Task: estimate the r2SCANh result for IrSiPo (space group P21/c).
Answer: volume 20 A^3/atom

Q: What does PBEsol give for V20PTe15 (space group Pm)?
A: The E_f is -0.3 eV per atom.

Task: estimate the r2SCAN result for a (100)-oriented surface of pyrochlore Sc2Ge2O7 (remark: perhaps lowered by a distortion).
Answer: surface energy γ 2.1 J/m2

Task: estimate the r2SCAN result for Ba24Zr3TcO31F (space group P4mm).
Answer: E_f -2.9 eV per atom

Q: What does r2SCAN give for Ca2LaMoO5N (space group P21)?
A: The volume is 14 A^3/atom.

Q: What does r2SCAN, for its lowest face give for Li2Pt2Ti2O9 (lithium platinum titanium oxide) (space group P-3c1)?
A: The E_surf is 0.35 J/m2 and the surface ionization energy is 5.78 eV.

Q: What does r2SCAN+rVV10 give for a (10-17)-oriented surface of Ca3MgCdSb2Te2 (space group R3m)?
A: The surface energy γ is 0.5 J/m2.

Q: What does r2SCAN give for Al2GeO4F2 (space group P42/mnm)?
A: The ρ is 4.56 g/cm3, the energy relative to competing phases is 177 meV atom⁻¹ and the cohesive energy (E_coh) is 5.55 eV per atom.

Q: What does r2SCAN+rVV10 give for Th3Ni3As4 (space group I-43d)?
A: The ρ is 10.14 g/cm3, the energy relative to competing phases is -53 meV atom⁻¹ and the cohesive energy (E_coh) is 5.79 eV per atom.

Q: What does r2SCAN give for the (001) surface of Mg2HgSn3I12 (space group P-1)?
A: The surface energy γ is 0.0 J/m2.

Q: What does TASK give for CdSnF6 (cadmium tin fluoride) (space group Pn-3)?
A: The calculated min. direct gap minus Eg (TASK mGGA) is 0.00 eV.

Task: estimate the r2SCAN result for Li2MgMn3O8 (lithium magnesium manganese oxide) (space group P4332).
Answer: ρ 4.04 g/cm3, energy relative to competing phases -25 meV atom⁻¹ and cohesive energy (E_coh) 4.97 eV per atom

Q: What does r2SCAN give for a (112)-oriented surface of Sr5Ge3 (strontium germanide) (space group I4/mcm) (remark: on (112), C next to Sr, H to Ge and Sr)?
A: The kinetic barrier to dissociative adsorption of CH4 gas with the r2SCAN meta-GGA is 0.72 eV, the activation barrier Ea for CH4(ads) dissociation calculated with the r2SCAN functional is 0.88 eV, the ETS(CH4 dissociation, r²SCAN) is 0.72 eV and the E_ads(dissociated CH4, adjacent fragments, r2SCAN) is -0.11 eV.

Q: What does r2SCAN give for Lu2Mg3O6 (lutetium magnesium oxide) (space group R3m)?
A: The G-modulus is 58 GPa and the Young's modulus (Y) is 151 GPa.

Q: What does r2SCAN give for the Zr-Ni-Al compound Zr3Ni6Al2 (space group R-3m)?
A: The ρ is 7.13 g/cm3, the energy relative to competing phases is 79 meV atom⁻¹, the cohesive energy (E_coh) is 5.24 eV per atom and the density of states at the Fermi level is 0.63 per eV per atom.

Task: estimate the r2SCAN result for the (01-11) surface of La2SnO (space group P3121) (remark: may be polar).
Answer: surface energy γ 0.8 J/m2

Measurements on Mn5O8 (C2/m) find a volume of 10.42 Å³/atom (diffraction).
Q: What does r2SCAN+U give for Mn5O8 (manganese oxide) (space group Pmn21)?
A: The volume is 11 A^3/atom.

Task: estimate the r2SCAN result for Zr36Au17C18S (space group P-6m2).
Answer: bulk modulus 155 GPa

Measurements on InVO4 (Cmcm) find a volume of 13.53 Å³/atom (diffraction).
Q: What does r2SCANh give for InVO4 (indium vanadium oxide) (space group Cmcm)?
A: The volume is 13 A^3/atom.

Q: What does the study of adsorption in HSE06 (starting from r2SCAN's structures) give for a (001)-oriented surface of Mg-Zn-Al compound Mg12Zn7Al2 (space group Cmmm)?
A: The HSE06 adsorption energy of OH is -1.26 eV.

Task: estimate the r2SCAN result for the (100) surface of Sr29La2O32 (space group Cmmm).
Answer: surface energy γ 0.6 J/m2

Task: estimate the r2SCAN result for Sr2Hf3Te2 (space group I4/mmm).
Answer: G-modulus 25 GPa and Young's modulus (Y) 63 GPa

Task: estimate the HSE06+D3 result for (NO2)8(PBrF5)(PF6)7 (space group Cm) (no spin).
Answer: ρ 2.52 g/cm3

Task: estimate the r2SCAN+rVV10 result for a (10-17)-oriented surface of KGdO2 (potassium gadolinium oxide) (space group R-3m).
Answer: surface energy γ 0.9 J/m2